DFT results

ScFe₆Ge₆ [P6/mmm, No. 191] was studied in r²SCAN, where its enthalpy of formation equals -0.21 eV per atom. Within r²SCAN, Sc₃PuS₆ [P2₁/m, No. 11] is found to have an enthalpy of formation of -2.17 eV per atom. Within r²SCAN, Ni2RhCu2 [C2/m] is found to have an enthalpy of formation of 0.06 eV per atom. Within r²SCAN, RbK2VO4 [I-42m] is found to have an enthalpy of formation of -2.33 eV per atom. Within r²SCAN+rVV10, C28H34N4 [P-1] is found to have an enthalpy of formation of -0.06 eV per atom. PtSn [Pnma, No. 62] was studied in r²SCAN, where its enthalpy of formation equals -0.53 eV per atom. In experiments on PtSn (P63/mmc), the formation enthalpy is -117.2 kJ/mol (298 K, direct calorimetry). LaIn₂Ga [P4/mmm, No. 123] was studied in r²SCAN, where its enthalpy of formation equals -0.54 eV per atom. BaFe(BO₃)₂ [P1̄, No. 2] was studied in r²SCAN+U, where its enthalpy of formation equals -2.43 eV per atom. Ca₅Sn₂Bi₂ [Cmce, No. 64] was studied in r²SCAN+rVV10, where its enthalpy of formation equals -0.88 eV per atom. Within r²SCAN, Ti₆In₂P [P6̄2m, No. 189] is found to have an enthalpy of formation of -0.53 eV per atom. Within r²SCAN, Y2FeIrGa4 [Amm2] is found to have an enthalpy of formation of -0.62 eV per atom. Within r²SCAN+U, SrMn₆O₁₂ [C2/m, No. 12] is found to have an enthalpy of formation of -2.10 eV per atom. Within r²SCAN+rVV10, NiPtBi₆ [C2/m, No. 12] is found to have an enthalpy of formation of -0.07 eV per atom. NaMg₃(CO₃)₄ [R32, No. 155] was studied in r²SCAN, where its enthalpy of formation equals -2.01 eV per atom. Mn₃O₂(BO₃) [P2/m, No. 10] was studied in r²SCAN+U, where its enthalpy of formation equals -2.24 eV per atom. CrCoB [Pnma] was studied in r²SCAN, where its enthalpy of formation equals -0.22 eV per atom. Nd₃Ru₄Ge₁₃ [Pm3̄n, No. 223] was studied in r²SCAN, where its enthalpy of formation equals -0.42 eV per atom. Within r²SCAN, Li₂TiTaIr₂Ga₂ [P4̄m2, No. 115] is found to have an enthalpy of formation of -0.68 eV per atom. LaNiI [P3̄m1, No. 164] was studied in r²SCAN+rVV10, where its enthalpy of formation equals -0.96 eV per atom. Within r²SCAN+rVV10, Cs₃LiPu₂Cl₉ [P3̄m1, No. 164] is found to have an enthalpy of formation of -2.40 eV per atom. Within r²SCAN, CrFe₃ [Immm, No. 71] is found to have an enthalpy of formation of 0.12 eV per atom. Tl₂InPaS₅ [Cmc2₁, No. 36] was studied in r²SCAN+rVV10, where its enthalpy of formation equals -1.05 eV per atom. Si [Pbam, No. 55] was studied in r²SCAN, where its enthalpy of formation equals 0.07 eV per atom. Within r²SCAN, ScMg2SnC [P4/mmm] is found to have an enthalpy of formation of -0.32 eV per atom. Ca₂LaMg₅ [I4/mmm, No. 139] was studied in r²SCAN, where its enthalpy of formation equals -0.08 eV per atom. Pt₂Bi₃Te [P3̄m1, No. 164] was studied in r²SCAN+rVV10, where its enthalpy of formation equals -0.30 eV per atom. Within r²SCAN+rVV10, Ag₂AuAsTe₄ [P2/m, No. 10] is found to have an enthalpy of formation of -0.03 eV per atom. CoCu₁₄In [Amm2, No. 38] was studied in r²SCAN, where its enthalpy of formation equals 0.06 eV per atom. Within r²SCAN+rVV10, Cs₃Sm₂TmSe₆ [C2/m, No. 12] is found to have an enthalpy of formation of -2.03 eV per atom. Y₆MgZn₅ [Immm, No. 71] was studied in r²SCAN, where its enthalpy of formation equals -0.33 eV per atom. Within r²SCAN, Zr₂Zn₂Ga [C2/m, No. 12] is found to have an enthalpy of formation of -0.44 eV per atom. Within r²SCAN, W₅Mo₇ [P2/m, No. 10] is found to have an enthalpy of formation of 0.00 eV per atom.